Crystal  Space group  Case  measured  Functional  Remark  Result
rock-salt sodium fluoride  -  -  Poisson's ratio 0.24, longitudinal speed of sound 5.67 km/s (298 K), transverse speed of sound 3.33 km/s (cubic, single crystal, 298 K), Debye temperature 492 K (cubic, single crystal)  LDA  -  Poisson's ratio (Hill average) 0.252; longitudinal speed of sound in a polycrystal 6.062 km/s; transverse speed of sound in a polycrystal 3.492 km/s; elastic Debye temperature 511.4 K
bismuth antimonide (BiSb)  No. 160  +4.5% [0001] uniaxial strain  -  MACE-MPA-0 (machine-learned potential)  doubtful: it relaxed to a cell whose proportions differ from the given one's by over 8%  volume 35.4 Å³/atom
CoCu3  Pmmm  -  -  EAM (force field)  -  bulk modulus 131 GPa
Ta2NbC3  P-62m  -  -  r2SCAN  -  volume 12.2 Å³/atom
Mg3Ni3MnO8 (magnesium nickel manganese oxide)  No. 166  -  -  PBE+U  -  magnetic moment 0.20 μB/atom
ScBi2FeO6 (scandium bismuth iron oxide)  No. 146  -  -  PBEsol  not the ground state  lowest optical phonon at the zone centre (negative if imaginary) 83.49 cm⁻¹
LuGa2AlO6  R3  -  -  PBE  -  calculated smallest direct gap 3.349 eV
TiTaSi2 (titanium tantalum silicide)  No. 166  +2% (0001) biaxial strain, out-of-plane dimension fixed  -  PBE  -  mean distance to the nearest neighbour 2.586 Å; shortest distance from Ta to its first shell of neighbours 2.607 Å; longest distance from Ta to its first shell of neighbours 2.607 Å
rock-salt AgBr  Fm-3m  at 6 GPa  AgBr (phase not stated) at ambient pressure: smallest direct gap 4.44 eV (4.2 K, exciton peak plus binding energy, optical absorption)  HSE06@PBE  -  calculated smallest direct gap 4.007 eV
zinc-blende aluminum phosphide  No. 216  -  zone-centre TO phonon 54.62 meV (zincblende, 300 K)  LDA  without LO-TO splitting  highest zone-center phonon 440 cm-1
NdLaAl2Si2 (neodymium lanthanum aluminum silicide)  No. 44  -  -  PET-OMat-S (machine-learned potential)  -  formation energy -0.66 eV/atom
rock-salt yttrium arsenide  No. 225  -  volume 24.21 Å³/atom (diffraction)  r2SCAN  -  volume 24.7 Å³/atom